Computed values

According to DFT (PBE), the (111) surface of ScPd2Ga (Fm-3m) has a surface energy of 1.35 J/m².

According to our DFT code (PBEsol), Si: silicon with 2 Pt and 2 H added, structure c9934d has a ΔE vs. initial structure of -1.36 eV.

At the DFT (r2SCAN) level, NaSiBO4 (P63) shows a cell volume per atom of 10.2 Å^3/atom. In the lab, NaSiBO4 (P21/c) shows a volume of 10.20 Å³/atom (diffraction).

At the DFT (r2SCAN) level, Ag3RhCl6 (P-31c) shows a cell volume per atom of 22.4 Å^3/atom.

At the hybrid DFT (HSE06) level, Na$_2$NiO$_2$ (Cmc2$_1$) shows a calculated energy band gap of 3.79 eV.

According to DFT (r2SCAN), AcRuGe (P4/nmm) has a magnetic moment per atom of 0.00 μB per atom.

According to DFT (r2SCAN), Al2O3: α-Al2O3 with 1 O and 4 H added, in charge state +2, structure 5a8e58 has a ΔE vs. initial structure of -1.63 eV.

According to DFT (PBEsol), CaRuZnH$_6$ (F-43m) has a crystal density of 4.62 g cm⁻³.

At the HSE06 defect energies with mass action level, a crystal of MoS$_2$ grown at anion share 0.8 and a temperature of 1100 °C, with niobium doping of 10^20.55 per cm³ (remark: an upper limit) shows a log₁₀ of the concentration of compensating charges in cm⁻³ of 12.

According to our DFT code (PBEsol), SiC: 4H-SiC with 2 Al and 3 C added, and 2 Si removed, in charge state −1, structure fce073 has a ΔE vs. initial structure of -6.40 eV.

At the DFT code (PBEsol) level, HfO2: monoclinic HfO2 with 3 C and 1 Ti added, and 1 Hf and 1 O removed, in charge state +2, structure 846b5d shows a ΔE vs. initial structure of -2.75 eV.

At the GW (G0W0 from r2SCAN) level, Tl$_3$VSe$_4$ (I-43m) (start: r²SCAN) shows a calculated energy band gap of 2.46 eV.

According to DFT (r2SCAN), BaGa$_2$O$_4$ (P2$_1$) has a cell volume per atom of 15.8 Å^3/atom.

According to DFT (r2SCAN), Au2ZrGa (Fm-3m) has a formation energy per atom of -0.46 eV/atom.

According to DFT (r2SCAN), Hf$_2$IrPt$_5$ (P-62m) has a cell volume per atom of 16.0 Å^3/atom.

According to HSE (33% exact exchange) defect energies in mass action, AlSb with 11% AlAs, doped with 10^18.5 cm⁻³ Mg, grown at 900 °C with anion share 0.7 has a base-10 logarithm of the hole concentration per cm³ of 18.40 and a chemical potential excess over saturation of -0.428 eV.

At the r2SCAN+rVV10 level, Hf$_2$Au (I4/mmm) shows a magnetic moment per atom of 0.00 μB per atom.

According to DFT (r2SCAN), a (103)-oriented Ta$_2$Os surface (I4/mmm) has a work function of 4.61 eV.

According to VASP (rev-vdW-DF2), SiO$_2$ with the STF topology at 320 K and 2 bar (Cl$_2$/N$_2$ mixture, 5% Cl$_2$) has a gas selectivity of 177.

According to DFT (r2SCAN), YNb$_6$Sn$_6$ (P6/mmm) has a formation energy per atom of -0.36 eV/atom.

According to HSE (33% exact exchange) defect energies in mass action, a crystal of SnS grown at anion share 1 and a temperature of 340 °C, with sodium doping of 10^18.46 per cm³ (remark: in holes, at the solubility limit) has a log₁₀(doping limit/cm⁻³) of 19.20.

According to DFT (PBEsol), Cs$_3$Cd$_2$Cl$_2$F$_5$ (I4/mmm) has a cell volume per atom of 22.2 Å^3/atom.

According to hybrid DFT (HSE06), Zn$_3$Be$_2$Te$_4$Se (C2) has a calculated energy band gap of 2.85 eV.

According to hybrid DFT (HSE06), Ga4Zr2SnO12 (C2/m) has a calculated E$_g$^dir of 4.38 eV.